Calculated properties

crystal; space group; functional; maximum local spin moment [μ_B]; expt.
Ni2SiO4; Fd-3m; GGA-PBEsol; 1.577; Ni2SiO4 (Pnma): ordered moment = 2.08 μB (for Ni, 2 K, neutron powder diffraction)